compound, symmetry, system, lab value, functional, remark, result
Be₃Al₂Si₆O₁₈, P6/mcc, -, volume 11.64 Å³/atom (diffraction), "r2SCAN, at 300 K with vibrations", -, volume 11.8 Å³ per atom
1T-TiSe₂, -, -, -, revTPSS, "the same as without the splitting, since it is a metal in revTPSS", highest phonon at Γ with LO-TO splitting 301 cm⁻¹
Cd2SnO4, Pbam, -, "a = 5.546, b = 9.888, c = 3.193 Å (diffraction, on the paper's own axes)", r2SCAN+D3, -, lattice constant a 5.574 Å; lattice constant b 9.883 Å; lattice constant c 3.190 Å
NbFeSb, F4̄3m, -, -, optB88-vdW, -, bulk modulus 166 GPa
rutile ZnF₂, -, -, volume 11.55 Å³/atom (diffraction), HSE06, -, volume 11.8 Å³ per atom
MAX-phase Ti₂GaN, -, -, "bulk modulus 189 GPa (hexagonal, fit to compression data up to about 50 GPa)", OFR2, -, bulk modulus 175 GPa
BaMnF₄, Cmc2₁, -, -, "optB86b-vdW, Reuss's bound, as under hydrostatic pressure", -, bulk modulus 50 GPa
Mg₃Al₂Si₃O₁₂ garnet, -, -, "C44 91.6 GPa (pyrope, garnet, single crystal, 298 K)", BEEF-vdW, -, elastic constant C33 277 GPa; elastic constant C44 89.9 GPa; elastic constant C66 89.9 GPa
hexagonal YAlO3, P63/mmc, on the r2SCAN structure, -, B3LYP, -, calculated least direct gap 6.18 eV
IrO2, P42/mnm, -, -, PBE0, -, spin moment of Ir 0.11 μB
KY(TeO₃)₂, Pnma, structure relaxed at the r²SCAN level, -, PBE0, -, calculated band gap 4.97 eV
rutile NiF₂, P4₂/mnm, -, "shear modulus 45.2 GPa (single crystal, Voigt-Reuss-Hill average of measured single-crystal constants), Poisson's ratio 0.331 (rutile, 300 K, Hill average from single-crystal elastic constants, ultrasonic pulse), C11 145 GPa (300 K, ultrasonic pulse superposition), C12 110.4 GPa (300 K, ultrasonic pulse superposition), C13 90.9 GPa (300 K, ultrasonic pulse superposition)", AM05, -, isotropic shear modulus 42.5 GPa; isotropic Young's modulus 114 GPa; isotropic Poisson's ratio 0.339; elastic constant C11 142 GPa; elastic constant C12 106 GPa; elastic constant C13 92.5 GPa